First-principles data

Task: estimate the BLYP result for Au_Si in sinoite (disilicon dinitride oxide) (1 in 16).
Answer: net spin moment of the cell 1 μB and largest spin moment on one atom 0.329 μB

Q: What does HSE06 give for the (110) surface of ScPtNiSn (F-43m) (4.5 Å film)?
A: The density of states within about 0.2 eV of the Fermi level is 0.511 states/eV per atom.

Task: estimate the r2SCAN result for Fe11Si (Cmmm, No. 65) (remark: doubtful).
Answer: volume 11.6 Å³ per atom

Q: What does GAM give for Ba_La in La2Zn3GaGe4 (C222, No. 21) (1 in 6)?
A: The density of states within about 0.4 eV of the Fermi level is 0.424 states/eV per atom.

Task: estimate the optB88-vdW result for Mo_Cu in stannite CZGS (I-42m, No. 121) (1 in 10).
Answer: theoretical widest gap near the Fermi level 0.279 eV and theoretical gap between filled and empty levels 0.000 eV
Experimentally, undoped Cu2ZnGeS4 (stannite, I-42m) has a band gap of 2.25 eV (300 K, direct).

Task: estimate the PBEsol result for a neutral Fe vacancy (site 1 of 4) in Fe11Co5 (P4/mmm) (32-atom cell, Fe-rich).
Answer: formation energy 1.92 eV

Task: estimate the r2SCAN result for Bi_Se in a sheet of ZrSeTe (1 in 12) (remark: doubtful).
Answer: work function 5.30 eV

Task: estimate the PBEsol result for the Pd2Se3(010) surface (Pbcn, No. 60) (13.0 Å film).
Answer: surface energy 0.68 J/m²

Task: estimate the PBEsol result for Pt2PdF9 (P321, No. 150) (remark: doubtful: a missing or small moment may come from starting with too little spin, or none).
Answer: density of states within about 0.4 eV of the Fermi level 0.454 states/eV per atom

Q: What does PBEsol give for the Co2PtAl3(110) surface (P4/mmm, No. 123) (7.9 Å film)?
A: The density of states within about 0.2 eV of the Fermi level is 0.656 states/eV per atom, the spin polarisation near the Fermi level is -20.10 % and the largest spin moment on one atom is 0.783 μB.

Task: estimate the HSE06 result for the CaCu4P2(001) surface (P42/mnm, No. 136) (5.6 Å film).
Answer: theoretical band gap 0.00 eV

Task: estimate the r2SCAN result for Zn_Mo in scheelite-type calcium molybdate (1 in 4).
Answer: net spin moment of the cell 4 μB

Task: estimate the r2SCAN result for Rh_Be in zinc-blende beryllium telluride (1 in 27).
Answer: lattice constant a 5.676 Å, mean distance from the doped site to its 4 nearest neighbours 2.599 Å and change in volume per atom 0.933 %

Q: What does MS-PBEl give for Ca2Pd6Ga (C2/m, No. 12)?
A: The theoretical band gap is 0.00 eV.

Task: estimate the PET-MAD-S 1.6 (machine-learned potential) result for CaPdCuGa2 (I-4m2, No. 119) (remark: without LO-TO splitting).
Answer: highest zone-center phonon frequency 226 cm⁻¹

Q: What does LDA give for the bismuth selenoiodide(010) surface (Pnma, No. 62) (4.2 Å film) (remark: doubtful: it includes the strain energy of another functional's geometry)?
A: The surface energy is 0.32 J/m².

Q: What does PBEsol give for K2TeI2Br2 (Fmmm, No. 69) (remark: doubtful)?
A: The mean electron effective mass is 0.35 electron masses.

Q: What does LDA give for HfZrTiN3 (P2/m, No. 10)?
A: The density of states within about 0.4 eV of the Fermi level is 0.345 states/eV per atom.

Task: estimate the r2SCAN result for Ga4BP5 (R3m).
Answer: formation energy -0.36 eV per atom

Task: estimate the MS2 result for Cd2HgSeTe2 (Cm, No. 8) (remark: doubtful: it includes the strain energy of another functional's geometry).
Answer: formation energy -0.35 eV per atom

Task: estimate the r2SCAN result for the (100) surface of Ni2CuAl (I4/mmm) (9.3 Å film).
Answer: work function 4.68 eV

Q: What does r2SCAN give for Ti4Hf2Ir4Co2AlGa3 (Fmm2, No. 42)?
A: The density of states within about 0.4 eV of the Fermi level is 0.690 states/eV per atom and the energy of mixing from Ti2HfIr2CoAl2 and Ti2HfIr2CoGa2 in the P-4m2 structure is 2.355 meV/atom.

Q: What does r2SCAN give for SrAuCuGe2 (I-4m2)?
A: The lattice constant a is 4.376 Å and the lattice constant c is 10.43 Å.

Q: What does r²SCAN+rVV10 give for a neutral O vacancy (3-fold site) in La2ScPdO6 (C2/m) (30-atom cell) (remark: doubtful: the average over energy may be far from the value at the Fermi level itself, and can even change the other way)?
A: The density of states within about 0.4 eV of the Fermi level is 0.178 states/eV per atom.

Q: What does r2SCAN give for CuFe4NiO8 (C2/m) (remark: doubtful)?
A: The lattice constant a is 10.33 Å, the lattice constant b is 5.902 Å, the lattice constant c is 5.866 Å and the β of the conventional cell is 124.1 °.

Task: estimate the HSE06 result for Nb2Ru2Au (P4/mbm, No. 127).
Answer: density of states within about 0.4 eV of the Fermi level 0.440 states/eV per atom

Task: estimate the LDA result for the FeZn2(110) surface (I4/mmm, No. 139) (3.6 Å film).
Answer: work function 3.71 eV

Task: estimate the HSE06 result for the (110) surface of Ba5Mg4Ga (P4/mmm) (8.8 Å film).
Answer: work function 2.53 eV

Q: What does HISS give for an ultrathin sheet of tungsten telluride (P-6m2, No. 187) (1 layer)?
A: The theoretical band gap is 1.51 eV.
In experiments on WTe2 (1T' monolayer, Pmn21), the band gap is 0.06 eV (monolayer, film, ARPES).

Q: What does LDA give for In_Pt in moncheite (platinum ditelluride) (1 in 9) (remark: doubtful: it includes the strain energy of another functional's geometry)?
A: The substitution energy is 1.72 eV.

Q: What does WC give for RuRhPt2Co2Al6 (I4mm, No. 107)?
A: The net magnetic moment is 0.05 μB per atom.

Task: estimate the r2SCAN result for the (100) surface of SrAu3Si2 (C2/m) (14.6 Å film).
Answer: mean distance to the nearest neighbour 2.586 Å, distance between the film's outermost nuclei 12.97 Å and shortest distance between two atoms 2.419 Å